We ran PBEsol+SOC on Y2FeAl2Ga4 (space group I4/mmm) and found that its net magnetic moment is 0.2 μB/atom. When the point defect Sb_Ge (site 8 of 8) in Ge8SSe2Te5 (space group Pm) (site fraction 1/16) is calculated with DFT-HSE06, the computed widest gap near the Fermi level is 0.515 eV and the computed gap between filled and empty levels is 0.000 eV. We ran r2SCAN+rVV10 on a neutral Ga vacancy (site 3 of 6) in InGa6As6Sb (space group Cm) (42-atom cell) (remark: doubtful) and found that its net spin moment of the cell is 1 μB and its largest spin moment on one atom is 0.197 μB. We ran PET-OMat-S (machine-learned potential) on Rb substituting for Sr in SrSnO3 (space group Imma) (1 in 6) and found that its substitution energy is 4.6 eV. We ran DFT-HSE06 on MgCdB4 (space group Pmmm) and found that its computed band gap is 0.0 eV. We ran PBEsol+DMFT on the point defect Mg_Mn in CsMnTe2 (space group P-1) (site fraction 1/8) and found that its largest lasting moment of a d shell in the paramagnet is 4.314 μB and its largest instantaneous moment of a d shell is 4.399 μB. We ran DFT-PBEsol on ScTi3 (space group P6_3/mmc) and found that its density of states within about 0.4 eV of the Fermi level is 1.240 states/eV per atom. We ran BEEF-vdW on the (010) surface of PbCuF4 (space group C2/m) (11.5 Å film) (remark: doubtful: it includes the strain energy of another functional's geometry) and found that its surface energy is 0.3 J/m2. When the point defect V_Nb (q = 0) in TiNb2Ge2 (space group P4/mbm) (30-atom supercell, elemental reference states) is calculated with DFT-PBEsol, the formation energy is 2.6 eV. We ran DFT-PBEsol on vanadium replacing Ta in Ta4AlS8 (space group F-43m) (6.25% V substitution) and found that its lattice constant a is 9.862 Å, its mean distance from the doped site to its 9 nearest neighbours is 2.576 Å and its change in volume per atom is -0.613 %. When the point defect Ag_Ni (site 3 of 3) in Sc3Ni7B2 (space group C2/m) (site fraction 1/21) is calculated with DFT-HSE06, the density of states within about 0.4 eV of the Fermi level is 0.416 states/eV per atom. When the (010) surface of La5RuSn2 (space group Pbam) (thickness t = 6.2 Å) is calculated with HSE12s, the density of states within about 0.2 eV of the Fermi level is 0.814 states/eV per atom. When NaGeSbO5 (space group C2/c) is calculated with DFT-HSE06, the lattice constant a is 6.784 Å, the lattice constant b is 8.900 Å and the lattice constant c is 7.264 Å. Experiment gives it a = 6.712, b = 8.881, c = 7.211 Å (on the paper's own axes). When Si substituting for Ge in Pt2PdGe (space group Fmmm) (1 in 8) is calculated with DFT-HSE06, the density of states within about 0.4 eV of the Fermi level is 0.212 states/eV per atom. We ran vdW-DF2 on the point defect V_Cs (q = 0) (6-fold site) in Cs3CoH6 (space group Fm-3m) (30-atom supercell, elemental reference states) and found that its formation energy is 1.3 eV. We ran MS-PBEl on Ta3NbNi4Pt4 (space group Pmm2) (remark: doubtful: it includes the strain energy of another functional's geometry) and found that its energy of mixing from NbNiPt and TaNiPt in the Pmmn structure is 1.942 meV/atom. When the point defect V_Br (q = 0) in EuBrI (space group Pnma) (24 atoms per supercell) is calculated with HISS (remark: doubtful), the computed widest gap near the Fermi level is 2.668 eV. When La4SOSe4 (space group Amm2) is calculated with vdW-DF-cx, the mean electron effective mass is 0.54 m_e. When the (010) surface of MgCu2SiSe3Te (space group Cm) (4.1 Å film) is calculated with HISS, the computed smallest direct gap is 2.952 eV. When the point defect Cd_Hg in NiHgF6 (space group R-3) (site fraction 1/4) is calculated with DFT-PBEsol, the substitution energy is -2.2 eV. We ran DFT-PBEsol on the point defect Hf_Nb in TiNbGaC (space group P-6m2) (site fraction 1/8) and found that its density of states within about 0.4 eV of the Fermi level is 0.325 states/eV per atom. We ran DFT-HSE06 on the point defect Co_Mn (q = 0) in a sheet of Mn2CoO6 (27 atoms per supercell) (remark: not the ground state) and found that its computed widest gap near the Fermi level is 2.853 eV, its computed gap between filled and empty levels is 2.853 eV and its largest spin moment on one atom is 2.798 μB. When a neutral Zn interstitial in CdZn2STe2 (space group I-4m2) (30-atom cell) is calculated with evGW@r2SCAN, the computed widest gap near the Fermi level is 2.053 eV and the computed gap between filled and empty levels is 2.053 eV. When the (11-20) surface of Ca2LuSbO6 (space group R-3) (5.7 Å film) is calculated with PBEsol+D3, the electron affinity is 2.9 eV. When Pd substituting for Cr (12-fold site) in Cr (space group Pm-3n) (1 in 32) is calculated with DFT-HSE06, the substitution energy is 0.7 eV. We ran DFT-HSE06 on AgZn2AlS4 (space group I-42m) and found that its mean electron effective mass is 0.22 m_e. When the point defect V_Zn (q = 0) (next to 4 S) in Mg2Zn3S4Se (space group Cm) (30 atoms per supercell) is calculated with SOGGA11 (remark: doubtful: the moment doesn't fit the electron count, so bands are partly filled on this k-mesh), the net spin moment of the cell is 0.657 μB and the largest spin moment on one atom is 0.122 μB. We ran DFT-r2SCAN on the (100) surface of Ta4Mn (space group I4/m) (10.8 Å film) and found that its mean distance to the nearest neighbour is 2.627 Å, its distance between the film's outermost nuclei is 9.988 Å and its shortest distance between two atoms is 2.513 Å. When the point defect V_Se (q = 0) (4-fold site) in Np2Se5 (space group P4_2/nmc) (28 atoms per supercell) is calculated with TM, the density of states within about 0.4 eV of the Fermi level is 0.903 states/eV per atom, the spin polarisation near the Fermi level is 84.32 % and the largest spin moment on one atom is 3.645 μB. We ran DFT-PBEsol on RbCoBiCl6 (space group P312) and found that its volume is 31 Å³/atom. When the (001) surface of Ag2Cu (space group Fmmm) (thickness t = 16.4 Å) is calculated with DFT-r2SCAN, the density of states within about 0.2 eV of the Fermi level is 0.267 states/eV per atom. When the point defect Fe_Sn (next to 6 Te) in ZrSnS2Te2 (space group P3m1) (site fraction 1/8) is calculated with MACE-MPA-0 (machine-learned potential) (remark: doubtful: it includes the strain energy of another functional's geometry), the substitution energy is -0.4 eV.